DFT results

HfCaNa₂Te₄ (#10), external pressure of 4 GPa
functional: hybrid DFT (HSE06)
a: 7.387 Å
unit-cell edge length b: 4.185 Å
length of lattice vector c: 7.514 Å
density: 5.828 g cm⁻³
mean nearest-neighbour distance: 2.947 Å
shortest Hf–neighbor distance in the first coordination shell: 2.858 Å

AgAsCO (#11)
functional: rVV10
a: 4.661 Å
unit-cell edge length b: 5.878 Å
length of lattice vector c: 6.337 Å
density: 4.118 g cm⁻³
mean nearest-neighbour distance: 1.693 Å
angle between the a and c axes of the conventional cell: 101.7 °

NbLa₂LiO₆ (#14), +1% equibiaxial strain in (001)
functional: DFT (r2SCAN)
a: 5.676 Å
unit-cell edge length b: 5.835 Å
length of lattice vector c: 9.685 Å
density: 6.030 g cm⁻³
mean nearest-neighbour distance: 2.086 Å
shortest Nb–neighbor distance in the first coordination shell: 1.987 Å
experiment: NbLa2LiO6 (P21/c): a = 5.603, b = 5.763 Å (3.5 K, neutron powder diffraction, on the paper's own axes)

Al₂PtMo (#123), -2% equibiaxial strain in (001)
functional: DFT (r2SCAN)
a: 4.084 Å
length of lattice vector c: 3.481 Å
density: 9.870 g cm⁻³
mean nearest-neighbour distance: 2.683 Å
shortest Pt–neighbor distance in the first coordination shell: 2.683 Å
longest Pt bond length in the first coordination shell: 3.481 Å

Co₂La₂Ca (#10)
functional: DFT (r2SCAN)
a: 3.895 Å
unit-cell edge length b: 3.969 Å
length of lattice vector c: 9.019 Å
density: 5.314 g cm⁻³
mean nearest-neighbour distance: 2.859 Å
mean separation ⟨d⟩ between cobalt and its 9 closest neighbors: 2.906 Å

AlGaMgSeSTe₂ (#1)
functional: DFT (r2SCAN)
a: 5.922 Å
unit-cell edge length b: 5.996 Å
length of lattice vector c: 6.849 Å
density: 4.086 g cm⁻³
mean nearest-neighbour distance: 2.426 Å
longest Ga bond length in the first coordination shell: 2.620 Å

Rh₄Pt₃Ir (#166)
functional: DFT (r2SCAN)
a: 5.460 Å
length of lattice vector c: 13.36 Å
density: 17.18 g cm⁻³
mean nearest-neighbour distance: 2.727 Å
shortest Rh–neighbor distance in the first coordination shell: 2.727 Å
longest Rh bond length in the first coordination shell: 2.730 Å

GaB₂P₂Sb (#156), external pressure of 20 GPa
functional: DFT (r2SCAN)
a: 3.425 Å
length of lattice vector c: 8.560 Å
density: 5.252 g cm⁻³
mean nearest-neighbour distance: 2.025 Å
shortest Ga–neighbor distance in the first coordination shell: 2.184 Å
longest Ga bond length in the first coordination shell: 2.233 Å

AlGa₂In₂P₅ (#44)
functional: DFT (r2SCAN)
a: 3.978 Å
unit-cell edge length b: 19.91 Å
length of lattice vector c: 5.644 Å
density: 4.092 g cm⁻³
mean nearest-neighbour distance: 2.401 Å
mean separation ⟨d⟩ between phosphorus and its 4 closest neighbors: 2.442 Å

ZnIn2SnO6 (R3)
functional: DFT (r2SCAN)
a: 5.398 Å
length of lattice vector c: 14.33 Å
density: 7.023 g cm⁻³
mean nearest-neighbour distance: 2.052 Å
shortest Zn–neighbor distance in the first coordination shell: 2.031 Å
longest Zn bond length in the first coordination shell: 2.031 Å

Zn₃Ti₂Hf (#164)
functional: DFT (r2SCAN)
a: 4.491 Å
length of lattice vector c: 5.517 Å
density: 8.104 g cm⁻³
mean nearest-neighbour distance: 2.715 Å

Pd₃ZrSc₂ (#71)
functional: DFT (r2SCAN)
a: 3.411 Å
unit-cell edge length b: 4.376 Å
length of lattice vector c: 15.11 Å
density: 7.368 g cm⁻³
mean nearest-neighbour distance: 2.743 Å
mean separation ⟨d⟩ between palladium and its 9 closest neighbors: 2.878 Å

HfFe5 (F-43m), at 2.5 GPa
functional: DFT (r2SCAN)
a: 6.806 Å
density: 9.645 g cm⁻³
mean nearest-neighbour distance: 2.539 Å
shortest Hf–neighbor distance in the first coordination shell: 2.822 Å
longest Hf bond length in the first coordination shell: 2.947 Å
volume strain εV: -1.413 %

iron (#225)
functional: DFT (r2SCAN)
remark: doubtful
a: 3.413 Å
density: 9.333 g cm⁻³
mean nearest-neighbour distance: 2.413 Å
mean separation ⟨d⟩ between iron and its 12 closest neighbors: 2.413 Å
experiment: a = 3.59 Å (γ, fcc); Fe (Im-3m): density 7.86 g/cm³ (pure)

B4 magnesium sulfide
functional: DFT (r2SCAN)
a: 4.021 Å
length of lattice vector c: 6.447 Å
density: 2.073 g cm⁻³
mean nearest-neighbour distance: 2.446 Å
mean separation ⟨d⟩ between sulfur and its 4 closest neighbors: 2.448 Å
experiment: MgS (Fm-3m): density 2.68 g/cm³ (pycnometry)

NbMo2 (Cmcm), at 2 GPa
functional: DFT (r2SCAN)
a: 3.186 Å
unit-cell edge length b: 13.58 Å
length of lattice vector c: 4.500 Å
density: 9.720 g cm⁻³
mean nearest-neighbour distance: 2.718 Å
shortest Nb–neighbor distance in the first coordination shell: 2.757 Å

O3-sodium cobalt oxide (#166), -2% equibiaxial strain in (0001)
functional: DFT (PBEsol)
a: 2.833 Å
length of lattice vector c: 15.67 Å
density: 5.212 g cm⁻³
mean nearest-neighbour distance: 2.009 Å
shortest O–neighbor distance in the first coordination shell: 1.909 Å
longest O bond length in the first coordination shell: 1.909 Å
experiment: unstrained NaCoO2 (rhombohedral, ABCABC oxygen packing, R-3m): a = 2.88, c = 15.58 Å (powder)

Heusler AlTiZr₂
functional: DFT (PBEsol)
a: 6.748 Å
density: 5.562 g cm⁻³
mean nearest-neighbour distance: 2.922 Å
experiment: a = 6.842 Å

VTaNbC3 (Imm2)
functional: DFT (r2SCAN)
a: 3.099 Å
unit-cell edge length b: 4.390 Å
length of lattice vector c: 9.284 Å
density: 9.488 g cm⁻³
mean nearest-neighbour distance: 2.166 Å

arsenic trisulfide (#62)
functional: rVV10
a: 11.38 Å
unit-cell edge length b: 3.630 Å
length of lattice vector c: 10.97 Å
density: 3.606 g cm⁻³
mean nearest-neighbour distance: 2.337 Å
experiment: As2S3 (orpiment, P21/c): density 3.49 g/cm³ (from X-ray cell)

ordered Ta₀.₅Nb₀.₅ (#227)
functional: DFT (r2SCAN)
a: 6.607 Å
density: 12.62 g cm⁻³
mean nearest-neighbour distance: 2.861 Å

CSe2 (Cmce), at 6 GPa
functional: HSE06+D3
remark: doubtful: two programs disagree under rVV10
a: 5.668 Å
unit-cell edge length b: 5.182 Å

vanadium monoxide (#129)
functional: DFT (r2SCAN)
a: 2.840 Å
density: 6.285 g cm⁻³
mean nearest-neighbour distance: 2.063 Å
experiment: VO (Fm-3m): density 5.758 g/cm³

strontium hafnate (#63)
functional: DFT (r2SCAN)
a: 8.130 Å
unit-cell edge length b: 8.225 Å
length of lattice vector c: 8.183 Å
density: 7.626 g cm⁻³
mean nearest-neighbour distance: 2.183 Å
shortest Sr–neighbor distance in the first coordination shell: 2.518 Å
experiment: SrHfO3 (orthorhombic perovskite, Pnma): density 7.6 g/cm³

PtSn₂S₃Se₃ (#8), -1% equibiaxial strain in (001)
functional: r²SCAN+rVV10
a: 18.92 Å
unit-cell edge length b: 3.666 Å
length of lattice vector c: 5.973 Å
density: 6.137 g cm⁻³
mean nearest-neighbour distance: 2.509 Å
shortest Sn–neighbor distance in the first coordination shell: 2.552 Å

Y4As3Sb (Cmmm)
functional: DFT (r2SCAN)
a: 8.392 Å
unit-cell edge length b: 11.85 Å
length of lattice vector c: 4.180 Å
density: 5.610 g cm⁻³
mean nearest-neighbour distance: 2.930 Å

Rb₂SeBr₄ (#139), -1% equibiaxial strain in (110)
functional: DFT (r2SCAN)
a: 7.682 Å
length of lattice vector c: 9.014 Å
density: 3.556 g cm⁻³
mean nearest-neighbour distance: 2.875 Å
shortest Se–neighbor distance in the first coordination shell: 2.619 Å
longest Se bond length in the first coordination shell: 2.620 Å

Ba2TaSnO6 (P4/mmm)
functional: DFT (r2SCAN)
a: 4.153 Å
length of lattice vector c: 8.418 Å
density: 7.668 g cm⁻³
mean nearest-neighbour distance: 2.212 Å
shortest O–neighbor distance in the first coordination shell: 1.957 Å
longest O bond length in the first coordination shell: 2.076 Å

Al₃GaInN₅ (#160)
functional: DFT (r2SCAN)
a: 3.188 Å
length of lattice vector c: 39.51 Å
density: 4.806 g cm⁻³
mean nearest-neighbour distance: 1.917 Å

RbPtO6I (P312)
functional: DFT (r2SCAN)
a: 5.189 Å
length of lattice vector c: 6.408 Å
density: 5.595 g cm⁻³
mean nearest-neighbour distance: 2.030 Å
shortest Rb–neighbor distance in the first coordination shell: 2.868 Å
longest Rb bond length in the first coordination shell: 2.868 Å

C38-type manganese aluminum germanide
functional: DFT (r2SCAN)
a: 3.858 Å
length of lattice vector c: 5.978 Å
density: 5.768 g cm⁻³
mean nearest-neighbour distance: 2.521 Å
shortest Al–neighbor distance in the first coordination shell: 2.501 Å
longest Al bond length in the first coordination shell: 2.730 Å
experiment: a = 3.91, c = 5.943 Å (tetragonal, X-ray diffraction), density 5.65 g/cm³ (tetragonal)

AlGa₂InO₆ (#148), external pressure of 10 GPa
functional: DFT (r2SCAN)
a: 5.099 Å
length of lattice vector c: 13.31 Å
density: 6.269 g cm⁻³
mean nearest-neighbour distance: 1.899 Å
shortest O–neighbor distance in the first coordination shell: 1.872 Å
longest O bond length in the first coordination shell: 2.170 Å